Computed values

tetragonal Mn1 O6 Sr2 Ta1 in #87 by HSE → calculated min. direct gap 2.85 eV
LiSbO3 in Pnna by HSE → calculated min. direct gap 4.28 eV
Co3FeNbTe4 in Cm by r²SCAN → volumetric mass density 7.41 g cm⁻³, energy above the lowest-energy combination of other phases 148 meV/atom, cohesive energy 3.98 eV atom⁻¹
hexagonal Mg3 Si1 Te1 in #186, hydrogen in an interstitial position (H_i) by r²SCAN+rVV10, against HSE06's band edges → depth of the donor charge transition level from the CBM 0.35 eV, acceptor charge transition level referenced to the VBM 0.74 eV, deepest defect energy level (above the VBM or below the CBM, whichever is closer) 0.35 eV, formation energy of interstitial H⁺ with the Fermi level at the valence band maximum 0.88 eV
monoclinic Cr1 O6 Y2 in #15 by HSE → calculated band-gap energy 3.14 eV
orthorhombic Cl1 Ga1 I2 V1 in #63 by a learned potential, on a structure that the potential relaxed and DFT didn't → MLIP-relaxed volume (no DFT relaxation) 28.45 Å3/atom, ΔE_f with both energy and relaxation from an ML potential instead of DFT -0.788 eV atom⁻¹, machine-learned force field energy above the hull of competing phases (MLFF-optimised geometry, not optimised by DFT) 93 meV/atom
tetragonal Co2 Ni1 Ti1 in #123, hydrogen in an interstitial position (H_i) by r²SCAN → E_b of one added H atom 0.04 eV, ΔV on adding one H atom 0.4 Å³, net spin moment change of the simulation cell after inserting one hydrogen atom -0.98 μB, net moment loss −ΔM on addition of one H atom 0.98 μB
triclinic Cu1 O40 Ti16 V7 in #2 by r²SCAN+U → rigidity modulus 82 GPa, Young's modulus (Y) 214 GPa
tetragonal O3 Pb1 V1(110) surface in #99 by r²SCAN → E_vac − E_VBM 4.35 eV
Ca3Al2Hf2SiO12 in I41/acd by an estimate of Ce³⁺'s light (PBEsol ΔSCF and a learned potential's force constants) → Ce(III) luminescence Stokes shift (est.) 0.22 eV, estimated spectral width of each of the two luminescence bands of trivalent cerium at room temperature 200 meV
GaAlSbAs in I212121 by r²SCAN+rVV10 → volumetric mass density 4.77 g cm⁻³, energy above the lowest-energy combination of other phases 56 meV/atom, cohesive energy 3.51 eV atom⁻¹
hexagonal In3 Ir2 La3 Os1 in #189 by r²SCAN → volume per atom 23.3 Å3/atom
cubic Al2 As8 Ge3 Zn3 in #217 by r²SCAN+rVV10 → rigidity modulus 42 GPa, Young's modulus (Y) 105 GPa
cation-ordered orthorhombic zinc titanium nitride(100) surface by r²SCAN → non-dissociative NH3 adsorption energy with the r2SCAN functional -1.70 eV
KMgBi in P4/nmm, neutral Mg vacancy by r²SCAN → change in net magnetic moment per vacancy 0.00 μB
W3Mo3Te8 in R-3, (01-12) surface by r²SCAN (remark: on (01−12), next to Mo and Te) → r²SCAN co-adsorption energy of adjacent H2 fragments 0.17 eV